Calculated properties

When NaAg2SI (space group Fmm2, No. 42) is calculated with r2SCAN+rVV10, the net magnetic moment μ is 0.00 μB per atom.
When K2LiAs (space group Cmcm) is calculated with r²SCAN, the computed energy band gap is 1.14 eV.
When Rb2AgAuI6 (space group P2_1/c, No. 14) is calculated with HSE, the computed energy band gap is 1.02 eV.
When BaBe3O4 (space group P-62c, No. 190) is calculated with r2SCAN, on the structure from r2SCAN, of the electrons alone, the r2SCAN refractive index is 1.784 and the r2SCAN birefringence is 0.022.
When Cs3Zn4Sb5O18 (space group C2, No. 5) is calculated with r2SCAN+rVV10, the modulus of rigidity (G) is 22.5 GPa and the Young's modulus E is 59.5 GPa.
When AsN4S4F5 (space group P2_1/m, No. 11) is calculated with r2SCAN+D4, the net magnetic moment μ is 0.00 μB per atom.
We ran r2SCAN+U on NaFeO2 (space group C2/c, No. 15) and found that its maximum local moment m_max is 3.68 μB, its μ_0M_s is 0.00 T and its E(lowest non-FM order) − E(FM) is -307 meV per magnetic atom. As measured, NaFeO2 (R-3m) has a saturation moment per atom of 1.25 μB (in a saturating field, pulsed-field magnetization to 25 T). As measured, NaFeO2 (β, Pna21) has an ordered moment of 4.2 μB (for Fe, 290 K).
When rhombohedral Bi2Te3 (space group R-3m, No. 166) (non-spin-polarized) is calculated with r2SCAN+rVV10, the cell volume per atom is 35.1 Å3/atom. As measured, Bi2Te3 (R-3m) has a volume of 33.87 Å³/atom (diffraction).